First-principles data

PBE0, of the electrons alone, at long wavelengths gives vaterite LuBO3 (C2/c) a birefringence δ of 0.016 and a refractive index (RI) of 1.799.
PBE0, of the electrons alone, at long wavelengths gives TiSr2GeO6 (Fm-3m) a birefringence δ of 0.000 and a refractive index (RI) of 2.091.
HSE06, of the electrons alone, at long wavelengths predicts that In5Ta5O4CN2F20 (Cm) has a birefringence δ of 0.284 and a refractive index (RI) of 1.625.
r2SCAN, of the electrons alone, at long wavelengths gives NaBa4Ga2B8O18Br3 (P42nm) a birefringence δ of 0.028 and a refractive index (RI) of 1.721.
r2SCAN, of the electrons alone, at long wavelengths gives ordered W0.5Mo0.5O3 (P-1) a birefringence δ of 0.366 and a refractive index (RI) of 2.324.
HSE06, on the structure from r2SCAN+U, of the electrons alone, at long wavelengths gives Mo2CuO7 (P2/c) a birefringence δ of 0.135 and a refractive index (RI) of 1.900.
r2SCAN, of the electrons alone, at long wavelengths predicts that GeO(SeO3) (Pnma) has a birefringence δ of 0.146 and a refractive index (RI) of 1.910.
r2SCANh, of the electrons alone, at long wavelengths gives M'-YTaO4 (P2/c) a birefringence δ of 0.084 and a refractive index (RI) of 2.032.
r2SCAN, of the electrons alone, at long wavelengths predicts that BeMgSiO4 (Pnma) has a birefringence δ of 0.040 and a refractive index (RI) of 1.674.
HSEsol, of the electrons alone, at long wavelengths gives AuMg3RbTe4 (R-3m) a birefringence δ of 0.263 and a refractive index (RI) of 2.245.
HSE06, of the electrons alone, at long wavelengths predicts that Ti7GeO16 (Pmmm) has a birefringence δ of 0.205 and a refractive index (RI) of 2.398.
HSEsol, of the electrons alone, at long wavelengths predicts that MgCd3Si4P8 (P1) has a birefringence δ of 0.041 and a refractive index (RI) of 2.941.
r2SCAN, of the electrons alone, at long wavelengths predicts that ordered Ba0.75Sr0.25HfO3 (Im-3m) has a birefringence δ of 0.000 and a refractive index (RI) of 2.067.
r2SCAN+U, of the electrons alone, at long wavelengths predicts that TiWO5 (P4/n) has a birefringence δ of 0.056 and a refractive index (RI) of 2.012.
r2SCAN, of the electrons alone, at long wavelengths gives Bi3S4Cl (C2/m) a birefringence δ of 0.793 and a refractive index (RI) of 2.721.
r2SCAN, of the electrons alone, at long wavelengths gives Ca2HfZrN4 (I-4m2) a birefringence δ of 0.326 and a refractive index (RI) of 3.057.
r2SCAN, of the electrons alone, at long wavelengths gives Re2CaO8 (P-3) a birefringence δ of 0.010 and a refractive index (RI) of 1.665.
r2SCAN, of the electrons alone, at long wavelengths gives CdCaF4 (I41/amd) a birefringence δ of 0.002 and a refractive index (RI) of 1.550.
r2SCANh, of the electrons alone, at long wavelengths predicts that ordered Mg0.125Zn0.875Se (F-43m) has a birefringence δ of 0.000 and a refractive index (RI) of 2.404.
r2SCAN, of the electrons alone, at long wavelengths predicts that Al2O3 (C2/m) has a birefringence δ of 0.048 and a refractive index (RI) of 1.644. In the lab, Al2O3 (corundum, R-3c) shows a size of the birefringence of 0.008 (single crystal, visible). In the lab, Al2O3 (sapphire, R-3c) shows a refractive index of 1.769 (at 589.3 nm, 293 K).
r2SCAN, of the electrons alone, at long wavelengths gives NaCa2AlSe4 (Pmn21) a birefringence δ of 0.093 and a refractive index (RI) of 2.216.
HSE06, of the electrons alone, at long wavelengths predicts that wolframite-type MoMgO4 (P2/c) has a birefringence δ of 0.219 and a refractive index (RI) of 2.043. As measured, MoMgO4 (C2/m) has a refractive index of 1.83 (powder, at 589 nm, middle principal value, grain immersion in white light).
r2SCAN, of the electrons alone, at long wavelengths gives TiBiF7 (P21) a birefringence δ of 0.019 and a refractive index (RI) of 1.682.
r2SCAN, of the electrons alone, at long wavelengths gives BiAsO4 (P21/m) a birefringence δ of 0.171 and a refractive index (RI) of 2.043. Experiment gives BiAsO4 (tetrarooseveltite, scheelite type, I41/a) a refractive index of 2.2 (at 589 nm, mean index).